{"compound": "W6Si3CN2", "space_group": "P2", "method": "DFT-r2SCAN", "density of states within about 0.4 eV of the Fermi level [states/eV per atom]": 0.383, "shear modulus (Hill average) [GPa]": 105.2, "Young's modulus (Hill average) [GPa]": 279.2, "energy of mixing from W2SiN and W2SiC in the Pmm2 structure [meV/atom]": -11.93, "Poisson's ratio (Hill average)": 0.328, "longitudinal speed of sound in a polycrystal [km/s]": 5.588}
{"compound": "AuCu4Sn", "space_group": "F-43m", "system": "neutral Au-on-Sn antisite, 24-atom cell", "method": "DFT-HSE06", "density of states within about 0.4 eV of the Fermi level [states/eV per atom]": 0.285}
{"compound": "ordered Ta0.5Nb0.5C", "space_group": "R-3m", "method": "DFT-PBEsol", "density of states within about 0.4 eV of the Fermi level [states/eV per atom]": 0.343}
{"compound": "famatinite Cu3SbS4", "system": "Bi-for-S substitution, substituted fraction x = 1/16", "method": "r2SCAN-L", "density of states within about 0.4 eV of the Fermi level [states/eV per atom]": 0.363}
{"compound": "ordered TaMo0.5W0.5SiC3", "space_group": "Cm", "method": "r2SCAN+D3(BJ)-ATM", "density of states within about 0.4 eV of the Fermi level [states/eV per atom]": 0.382}
{"compound": "Heusler HfAu2In", "system": "Cd-for-In substitution, substituted fraction x = 1/8", "method": "r2SCAN+SOC", "density of states within about 0.4 eV of the Fermi level [states/eV per atom]": 0.273}
{"compound": "Rh8Pt3", "space_group": "C2/m", "method": "DFT-r2SCAN", "density of states within about 0.4 eV of the Fermi level [states/eV per atom]": 1.465}
{"compound": "Sc4PdGa3", "space_group": "Pmm2", "system": "neutral C interstitial, 32-atom cell", "method": "r2SCAN+SOC", "density of states within about 0.4 eV of the Fermi level [states/eV per atom]": 0.630}
{"compound": "Sr2PdGa10", "space_group": "I4/mmm", "system": "K substituting for Sr, 1 in 4", "method": "DFT-PBEsol", "remark": "doubtful: it relaxed to a cell whose proportions differ from the given one's by over 8%", "density of states within about 0.4 eV of the Fermi level [states/eV per atom]": 0.294}
{"compound": "Co", "space_group": "Fm-3m", "method": "DFT-HSE06", "density of states within about 0.4 eV of the Fermi level [states/eV per atom]": 0.481, "spin polarisation near the Fermi level [%]": -57.54, "largest spin moment on one atom [μB]": 2.000, "observed": "Co (cubic close-packed (fcc), nanocrystalline, Fm-3m): ordered moment = 1.8 μB (film, 21.6 nm, for Co, 300 K, SQUID magnetometry)"}
{"compound": "hexagonal YSi2", "system": "Ag-for-Y substitution, substituted fraction x = 1/8", "method": "HISS", "density of states within about 0.4 eV of the Fermi level [states/eV per atom]": 0.400}
{"compound": "antiperovskite La3AlN", "method": "DFT-r2SCAN", "density of states within about 0.4 eV of the Fermi level [states/eV per atom]": 0.519}
{"compound": "HfTiP", "space_group": "P31m", "system": "Zr-for-Hf substitution, substituted fraction x = 1/9", "method": "DFT-r2SCAN", "density of states within about 0.4 eV of the Fermi level [states/eV per atom]": 0.795}
{"compound": "HfMnPd14", "space_group": "P4/mmm", "method": "DFT-PBEsol", "density of states within about 0.4 eV of the Fermi level [states/eV per atom]": 1.069, "spin polarisation near the Fermi level [%]": -0.51, "largest spin moment on one atom [μB]": 3.915}
{"compound": "Sr2AuGe3", "space_group": "Fmmm", "system": "Cd-for-Au substitution, substituted fraction x = 1/4", "method": "HISS", "density of states within about 0.4 eV of the Fermi level [states/eV per atom]": 0.189}
{"compound": "Ag2AuSn", "space_group": "P4/mmm", "system": "neutral Sn on the Au site, supercell size: 32 atoms", "method": "DFT-PBEsol", "density of states within about 0.4 eV of the Fermi level [states/eV per atom]": 0.314}
{"compound": "Sc3GaCN", "space_group": "P-3m1", "system": "Hf-for-Sc substitution (next to 3 C), substituted fraction x = 1/18", "method": "DFT-HSE06", "density of states within about 0.4 eV of the Fermi level [states/eV per atom]": 0.394}
{"compound": "Ti3NbCo8", "space_group": "Cm", "method": "HISS", "density of states within about 0.4 eV of the Fermi level [states/eV per atom]": 0.796}
{"compound": "MoAl4", "space_group": "Cm", "system": "Pt substituting for Al (site 4 of 7), 1 in 24", "method": "DFT-r2SCAN", "density of states within about 0.4 eV of the Fermi level [states/eV per atom]": 0.383}
{"compound": "Ca4MgAg", "space_group": "P4/mmm", "method": "DFT-HSE06", "density of states within about 0.4 eV of the Fermi level [states/eV per atom]": 0.734}
{"compound": "ZrTi2AgN", "space_group": "P4/mmm", "system": "neutral Ti-on-Ag antisite, 30-atom cell", "method": "DFT-HSE06", "density of states within about 0.4 eV of the Fermi level [states/eV per atom]": 0.487}
{"compound": "ordered FeGe0.5Si0.5", "space_group": "P4/mmm", "system": "Sb-for-Si substitution, substituted fraction x = 1/8", "method": "DFT (LDA)", "remark": "doubtful: the average over energy may be far from the value at the Fermi level itself, and can even change the other way", "density of states within about 0.4 eV of the Fermi level [states/eV per atom]": 0.700}
{"compound": "V6RhSi", "space_group": "Pm-3", "system": "Sn-for-Si substitution, substituted fraction x = 1/4", "method": "DFT-r2SCAN", "density of states within about 0.4 eV of the Fermi level [states/eV per atom]": 1.048}
{"compound": "ordered Hf0.5Zr0.5S1.25Te0.75", "system": "free-standing 2D crystal", "method": "DFT-PBEsol", "density of states within about 0.4 eV of the Fermi level [states/eV per atom]": 0.165}